First-principles data

Task: estimate the PBEsol result for wurtzite ZnS (uniaxially strained by -0.5% along [0001]).
Answer: elastic constant C33 151.8 GPa, elastic constant C44 28.37 GPa, energy relative to the unstrained cell 0.293 meV/atom, uniaxial stress, positive in tension -0.660 GPa, Poisson's ratio (Hill average) 0.317 and longitudinal speed of sound in a polycrystal 5.454 km/s
Experiment gives unstrained ZnS (P63mc) a C33 of 140 GPa (single crystal, ultrasonic), a C44 of 28 GPa (single crystal, ultrasonic) and a Poisson's ratio of 0.31 (single crystal). Experiment gives unstrained ZnS (sphalerite, F-43m) a longitudinal speed of sound of 5.38 km/s.

Q: What does PBEsol give for delafossite AgInO2 in R-3m (at 8 GPa)?
A: The elastic constant C33 is 396.5 GPa, the elastic constant C44 is 2.61 GPa and the Poisson's ratio (Hill average) is 0.428.

Task: estimate the r2SCAN result for C2 N1 Nb1 Ti2 in I4mm.
Answer: elastic constant C33 573.8 GPa, elastic constant C44 191.4 GPa, Drude plasma energy (mean over directions) 5.926 eV, Drude plasma energy (in the basal plane) 6.253 eV, Drude plasma energy (along c) 5.210 eV and resistivity times mean free path, ρλ (mean over directions) 9.253 10⁻¹⁶ Ω m²

Q: What does PBEsol give for wurtzite CdS in P63mc?
A: The elastic constant C33 is 95.86 GPa, the elastic constant C44 is 14.99 GPa, the Poisson's ratio (Hill average) is 0.372, the longitudinal speed of sound in a polycrystal is 4.188 km/s, the transverse speed of sound in a polycrystal is 1.893 km/s and the elastic Debye temperature is 217.8 K.
As measured, it has a C33 of 91.8 GPa (wurtzite), a C44 of 15 GPa, a Poisson's ratio of 0.38, a longitudinal speed of sound of 4.25 km/s (single crystal, low temperature, resonant Brillouin scattering), a transverse speed of sound of 1.84 km/s (wurtzite) and a Debye temperature of 215 K (from elastic constants, low-temperature limit, T = 0).

Q: What does r2SCAN give for Hf2ZrTiN4 in I-4m2?
A: The elastic constant C33 is 571.3 GPa, the elastic constant C44 is 138.7 GPa, the Poisson's ratio (Hill average) is 0.241, the longitudinal speed of sound in a polycrystal is 7.027 km/s, the transverse speed of sound in a polycrystal is 4.103 km/s and the elastic Debye temperature is 604.1 K.

Task: estimate the PBEsol result for HgAl2S4 in I-4.
Answer: elastic constant C33 59.72 GPa, elastic constant C44 32.58 GPa, Poisson's ratio (Hill average) 0.268, longitudinal speed of sound in a polycrystal 4.155 km/s, transverse speed of sound in a polycrystal 2.341 km/s and elastic Debye temperature 276.2 K

Task: estimate the PBEsol result for H4 Na2 Pt1 in I4/mmm (under biaxial strain of +2% in the (001) plane).
Answer: elastic constant C33 44.67 GPa, elastic constant C44 9.27 GPa, energy relative to the unstrained cell 1.387 meV/atom, mean in-plane stress, positive in tension 1.027 GPa, Poisson's ratio (Hill average) 0.261 and longitudinal speed of sound in a polycrystal 2.967 km/s

Task: estimate the PBEsol result for LiPN2 in I-42d.
Answer: elastic constant C33 203.0 GPa, elastic constant C44 152.8 GPa, Poisson's ratio (Hill average) 0.213, longitudinal speed of sound in a polycrystal 9.563 km/s, transverse speed of sound in a polycrystal 5.775 km/s and elastic Debye temperature 903.4 K

Q: What does PBEsol give for ordered Ga0.5Al0.5N in R-3m (uniaxially strained by -0.8% along [0001])?
A: The elastic constant C33 is 598.6 GPa, the elastic constant C44 is 156.0 GPa, the energy relative to the unstrained cell is 1.049 meV/atom, the uniaxial stress, positive in tension is -4.609 GPa, the Poisson's ratio (Hill average) is 0.209 and the longitudinal speed of sound in a polycrystal is 9.221 km/s.

Q: What does PBEsol give for B1 C1 Li1 in P6_3/mmc?
A: The elastic constant C33 is 191.5 GPa, the elastic constant C44 is 56.49 GPa, the Poisson's ratio (Hill average) is 0.163, the longitudinal speed of sound in a polycrystal is 12.42 km/s, the transverse speed of sound in a polycrystal is 7.879 km/s and the elastic Debye temperature is 1317 K.

Task: estimate the PBEsol result for wurtzite BP (8 GPa).
Answer: elastic constant C33 519.9 GPa, elastic constant C44 138.2 GPa, Poisson's ratio (Hill average) 0.164, longitudinal speed of sound in a polycrystal 11.70 km/s, transverse speed of sound in a polycrystal 7.421 km/s and elastic Debye temperature 1091 K
As measured, BP (F-43m) at ambient pressure has a Poisson's ratio of 0.19 and a Debye temperature of 985 K.

Q: What does PBEsol give for GaBP2 in P3m1?
A: The elastic constant C33 is 310.4 GPa, the elastic constant C44 is 66.44 GPa, the Poisson's ratio (Hill average) is 0.206, the Vickers hardness (empirical estimate) is 12.35 GPa, the longitudinal speed of sound in a polycrystal is 7.620 km/s and the transverse speed of sound in a polycrystal is 4.638 km/s.